First-principles data

HSE run on orthorhombic LiSi2N3 in Cmc2_1 finished: energy of formation = -1.23 eV per atom
r2SCAN+rVV10 run on tetragonal YBi2Te in P4/nmm finished: energy of formation = -0.77 eV per atom
r2SCAN+rVV10 run on monoclinic Ca2AgCl5 in Cm finished: energy of formation = -2.23 eV per atom
r2SCAN+rVV10 run on orthorhombic NaGaSn2 in C222_1 finished: energy of formation = -0.21 eV per atom
r²SCAN run on LuTc4P2 in Cmmm finished: volume = 15.2 Å³ per atom
r²SCAN run on orthorhombic RbBi2F7 in Cmmm finished: energy of formation = -2.68 eV per atom
optB86b-vdW run on trigonal cadmium sulfide in P3m1 finished: density = 4.81 g/cm³ [experimental value: CdS (phase not stated): density = 4.82 g/cm³ (single crystal, hexagonal, class 6mm)]
r2SCAN+rVV10 run on cubic lithium chloride in F-43m finished: energy of formation = -2.10 eV per atom [experimental value: LiCl (Fm-3m): formation enthalpy = -408.5 kJ/mol (compiled standard enthalpy)]
r2SCAN+rVV10 run on monoclinic Sc2HfSe4 in P2/c finished: energy of formation = -1.76 eV per atom
HSE run on triclinic Li5BiO5 in P-1 finished: theoretical least direct gap = 3.48 eV, density = 4.70 g/cm³
r2SCAN+rVV10 run on anti-CdCl2-type diyttrium carbide finished: largest atomic moment = 0.02 μB, magnetisation = 0.05 T, size of the spin polarisation at Fermi level = 6 %
LDA run on rock-salt magnesium sulfide finished: depth of absorption at 30.4 nm by TDDFT = 762.9 nm, depth of absorption at 58.4 nm by TDDFT = 25.4 nm, reflectance at 30.4 nm by TDDFT = 0.12 %, reflectance at 58.4 nm by TDDFT = 7.1 %, depth of absorption at 30.4 nm over that at 58.4 nm = 30.0